Calculated properties

Calculations on hexagonal WSi₂ (P6₂22) with DFT-HSE06 yield a calculated direct gap E_g,dir of 1.202 eV.

With vdW-DF-cx, we obtain for cubic TiGe (F4̄3m) a calculated band-gap energy of 0.24 eV.

With PET-OMat-S (machine-learned potential), we obtain for orthorhombic GeNbCSn (Pmm2) (remark: doubtful: it relaxed to a cell whose proportions differ from the given one's by over 8%) a volume of 20.3 Å3/atom.

With GW (G₀W₀@PBE), we obtain for trigonal ZrHf₂S₃Se₃ (P3m1) a calculated band-gap energy of 0.90 eV.

With DFT-HSE06, we obtain for NaMgAs (P4/nmm) a calculated direct gap E_g,dir of 1.789 eV.

Calculations on B2 AlRu with optB88-vdW yield a C44 of 118.0 GPa, an isotropic Poisson ratio (VRH) of 0.278, a longitudinal sound velocity v_l (polycrystalline) of 6.550 km/s, a speed of sound (shear waves, polycrystal) of 3.634 km/s and an elastic Debye temperature θ_D of 502.5 K. In the lab, it shows a Poisson's ratio of 0.28 (polycrystal, experimental column of Table 8).

Calculations on BiNbO4 (Cmmm) with HSE06@PBE yield a calculated direct gap E_g,dir of 2.770 eV. In experiments on BiNbO4 (P-1), the optical gap is 3.36 eV (at an unstated temperature, by diffuse reflectance, on a polycrystal).

With MACE-MPA-0 (machine-learned potential), we obtain for monoclinic ordered Sn₀.₀₆₂₅Si₀.₄₃₇₅Ge₀.₅ (Cm) (+1.2% isotropic strain within the (100) plane) a volume of 22.9 Å3/atom.

Calculations on MgO (Fm-3m) (-1.5% uniaxial strain along [110]) with GW (G₀W₀@PBE) yield a calculated band-gap energy of 6.96 eV. Experimentally, unstrained MgO (Fm-3m) has a band gap of 7.7 eV (direct, optical).

With PET-OMat-S (machine-learned potential), we obtain for orthorhombic NiFeB₂ (Amm2) (uniaxial [100] strain of +1.5%, laterally clamped) a strain-induced change in total energy of 2.265 meV per atom and a σ (uniaxial, tension positive) of 5.970 GPa.

With PET-OMat-S (machine-learned potential), we obtain for orthorhombic FePt₃ (Cmmm) (+3% isotropic strain within the (001) plane) a volume of 15.5 Å3/atom. Measurements on unstrained FePt3 (Pm-3m) find a volume of 14.42 Å³/atom (diffraction).

Calculations on orthorhombic Al₈EuCa (Cmmm) with PET-OMat-S (machine-learned potential) yield a lowest Γ-point phonon frequency excluding acoustic modes (imaginary reported as negative) of 70.86 1/cm.

With DFT-PBEsol, we obtain for tetragonal TiSrO₃ (P4mm) a calculated direct gap E_g,dir of 2.245 eV. Experiment gives TiSrO3 (cubic perovskite) a smallest direct gap of 3.75 eV (298 K, Gamma-Gamma).

With PET-MAD-S 1.6 (machine-learned potential), we obtain for open-framework Si (Si24) (Cmcm) a speed of sound (shear waves, polycrystal) of 4.783 km/s and an elastic Debye temperature θ_D of 565.3 K. In the lab, Si (diamond, Fd-3m) shows a transverse speed of sound of 5845 m/s (298 K) and a Debye temperature of 640 K (300 K).

Calculations on hexagonal ordered Ba₀.₅Ca₀.₅MnO₃ (P6̄m2) with DFT-PBE yield a formation energy per atom of -2.20 eV atom⁻¹.

With DFT (LDA), we obtain for rhombohedral SbBiSe₂Te (R3m) a formation energy per atom of -0.26 eV atom⁻¹.

With optB86b-vdW, we obtain for a nanosheet of PtHfS₂Te₂ (uniaxial ΔL/L_0 = +1% along the in-plane direction orthogonal to a shortest lattice vector) an average DOS within approximately ±0.2 eV of the Fermi level of 0.273 states/eV per atom, a strain-induced change in total energy of 0.251 meV per atom and a uniaxial stress (tension positive) of 0.368 N/m.

With DFT-r2SCAN, we obtain for tetragonal ordered PbS₀.₅Se₀.₅ (P4/mmm) a Voigt–Reuss–Hill shear modulus of 30.72 GPa, an E_VRH of 77.60 GPa, a relative total energy (C2/m phase taken as zero) of 6.35 meV per atom, an isotropic Poisson ratio (VRH) of 0.263 and a longitudinal sound velocity v_l (polycrystalline) of 3.509 km/s.

With DFT-PBEsol, we obtain for Sr2ZrHfO6 (I4/m) (-3% biaxial strain in the (110) plane) a unit cell dimension c of 8.048 Å, a density of 6.891 g/cm^3, an avg. NN distance r_NN of 2.133 Å, a minimum distance from O to its nearest neighbors of 2.008 Å, a longest center-to-vertex distance in the O coordination polyhedron of 2.119 Å and a relative change in the (110) interplanar spacing of 1.857 %.

With DFT-r2SCAN, we obtain for orthorhombic ZrSrSi₂ (Amm2) a DOS at E_F of 0.459 states/eV per atom and an average v_F of 4.378 10⁵ m/s.

Calculations on orthorhombic ordered Sn₀.₅Si₀.₅O₂ (Cmmm) (+0.75% isotropic strain within the (001) plane) with DFT-PBEsol yield a lowest Γ-point phonon frequency excluding acoustic modes (imaginary reported as negative) of 139.9 1/cm and a ⟨ε_∞⟩ of 4.112.

Calculations on tetragonal Ga₃AsSb₂ (I4̄m2) (fixed In₃AsSb₂ cell) with DFT-PBEsol yield a lowest Γ-point phonon frequency excluding acoustic modes (imaginary reported as negative) of 56.68 1/cm.

Calculations on orthorhombic AgLuSe₂ (P2₁2₁2₁) (+1.2% [100] uniaxial strain) with DFT-r2SCAN yield a longest center-to-vertex distance in the Se coordination polyhedron of 2.837 Å.

With HSE06@PBE, we obtain for smithsonite (ZnCO₃) (R3̄c) (+1.5% isotropic strain within the (101̄0) plane) a calculated direct gap E_g,dir of 6.430 eV.

Calculations on trigonal PbBeSSe (P3m1) with HSE06@PBE yield a calculated band-gap energy of 0.95 eV.

Calculations on monoclinic ordered Mg₀.₂₅Cd₀.₅Zn₀.₂₅S (Pm) with DFT-PBEsol yield a lattice parameter a of 6.542 Å, a b of 3.998 Å, a unit cell dimension c of 6.955 Å, a density of 4.041 g/cm^3, an avg. NN distance r_NN of 2.406 Å and an angle between the a and c axes of the conventional cell of 90.06 deg.

Calculations on hexagonal HgK₂As (P6₃/mmc) (+2% equibiaxial strain in (101̄0), other strain components zero) with DFT-PBEsol yield an average DOS within approximately ±0.2 eV of the Fermi level of 0.645 states/eV per atom, a strain-induced change in total energy of 1.720 meV per atom and a mean in-plane stress σ_∥ (positive = tensile) of 0.644 GPa.

With DFT-r2SCAN, we obtain for LaIr3Si2 (P6/mmm) (at 2.5 GPa) a volume of 16.6 Å3/atom.

With GW (G₀W₀@PBE), we obtain for orthorhombic Ta₂O₅ (Cmmm) (+2% isotropic strain within the (100) plane) a calculated band-gap energy of 3.26 eV. In experiments on unstrained Ta2O5 (phase not stated), the band gap is 4.2 eV (300 K).

Calculations on cubic ordered Ba₀.₅Sr₀.₅TiO₃ (Fm3̄m) (+0.5% [110] uniaxial strain) with DFT-PBE yield a volume of 12.7 Å3/atom.

With DFT-PBE, we obtain for TiTaFe6 (P63/mmc) a volume of 12.7 Å3/atom.

Calculations on anti-Ruddlesden-Popper Sr₄Sb₂O (I4/mmm) with DFT-PBEsol yield a harmonic average of the effective mass of holes over crystal directions of 0.260 m₀.